Computed values

Within r²SCAN0, Ag₂In₂GeSe₆ (Cc, no. 9) (geometry from r2SCAN plus rVV10 nonlocal correlation) is found to have a calculated direct band gap of 2.25 eV. As measured, it has an optical gap of 1.55 eV (single crystal, 300 K). Within hybrid DFT (HSE06), cubic Laves phase ZrMo₂ is found to have an E_f of -0.1 eV per atom. When it is measured, the formation enthalpy is -17.4 kJ/mol (powder, high-temperature direct synthesis calorimetry). monoclinic PbCrO₄ was studied in rev-vdW-DF2, where its elastic constant C33 equals 75.6 GPa, its elastic constant C44 equals 25.3 GPa and its elastic constant C66 equals 17.0 GPa. orthorhombic Ba₂YCu₃O₇ was studied in revPBE, where its E_f equals -1.7 eV per atom. Measurements on it find a formation enthalpy of -2660 kJ/mol (solution calorimetry). Nb2CAs MAX phase (P63/mmc) was studied in r²SCAN+rVV10, where its cohesive energy equals 6.86 eV per atom. Cu₃CdTi₄O₁₂ (Im3̄, no. 204) was studied in r²SCAN+D3, where its E_f equals -2.4 eV per atom. Within vdW-DF-cx, magnesite (MgCO3) (R-3c) is found to have an a of 4.664 Å and a c-axis length of 14.967 Å. In experiments on MgCO3 (R-3c), a = 4.633, c = 15.016 Å (magnesite). Within B3LYP, fluorite-type AuIn₂ is found to have a Debye characteristic temperature of 147 K. When it is measured, the Debye temperature is 187 K. Within DFT (PBEsol), TiBr4 (Pa-3) is found to have an E_f of -1.2 eV per atom. As measured, it has a formation enthalpy of -616.7 kJ/mol (298 K). Within optB88-vdW, tetragonal Na3PS4 (P-421c) is found to have a volume per atom of 21 Å³/atom. In experiments on it, the volume is 21.44 Å³/atom (300 K, diffraction). brucite Mg(OH)2 (P-3m1) was studied in r²SCAN0, where its highest zone-center phonon frequency with LO-TO splitting equals 3978 cm^-1. Within r²SCANh, ZrGeTe₄ (Cmc2₁, no. 36) is found to have a calculated direct band gap of 1.09 eV. Within DFT (PBE), orthorhombic SiSe₂ is found to have an a of 6.645 Å, a b of 11.245 Å and a c-axis length of 5.934 Å. In experiments on SiSe2 (Ibam), a = 5.998, b = 9.669, c = 5.851 Å (diffraction, on the paper's own axes). reedmergnerite (NaSi₃BO₈) was studied in r²SCANh, where its calculated direct band gap equals 7.07 eV. Nb₃Au (Pm3̄n, no. 223) was studied in DFT (PBEsol), where its longitudinal sound speed c_l equals 5.08 km s⁻¹, its speed of sound (shear) equals 2.47 km s⁻¹ and its Debye characteristic temperature equals 311 K. When it is measured, the Debye temperature is 280 K (A15, calorimetric). YB₆ (Pm3̄m, no. 221) was studied in DFT (PBEsol), where its longitudinal sound speed c_l equals 8.65 km s⁻¹, its speed of sound (shear) equals 4.55 km s⁻¹ and its Debye characteristic temperature equals 634 K. As measured, it has a Debye temperature of 922 K. Within MS2, C15 NdPt₂ is found to have a volume per atom of 19 Å³/atom. Measurements on it find a volume of 18.98 Å³/atom (diffraction). H-phase Ti₂AlC was studied in r²SCAN+D3, where its volume per atom equals 14 Å³/atom. Within LAK, C16 Zr₂Ni (I4/mcm, no. 140) is found to have a volume per atom of 19 Å³/atom. As measured, it has a volume of 18.47 Å³/atom (diffraction). Within revPBE, Re₄Si₇ (Cm, no. 8) is found to have a calculated bandgap of 0.0 eV. In experiments on ReSi1.75 (alloy, triclinic, P1), the band gap is 0.12 eV (298 K, indirect, optical measurements). Within G0W0@HSE06, Sr₂Si₅N₈ (Pmn2₁, no. 31) (at the r²SCAN equilibrium geometry) is found to have a calculated bandgap of 5.4 eV. In experiments on it, the band gap is 4.68 eV (orthorhombic, powder, diffuse reflection spectroscopy). InBr (Cmcm, no. 63) was studied in revPBE (remark: it relaxed far from the starting structure), where its clamped-ion dielectric permittivity ε(∞) equals 3.36. Experimentally, it has an electronic permittivity of 6.5. CuCd(SeO₃)₂ (P2₁/c, no. 14) was studied in AM05 (remark: in its own antiferromagnetic order), where its magnetic moment equals 0.0 μB/atom. pyrite FeS₂ was studied in OFR2, where its magnetic moment equals 0.0 μB/atom.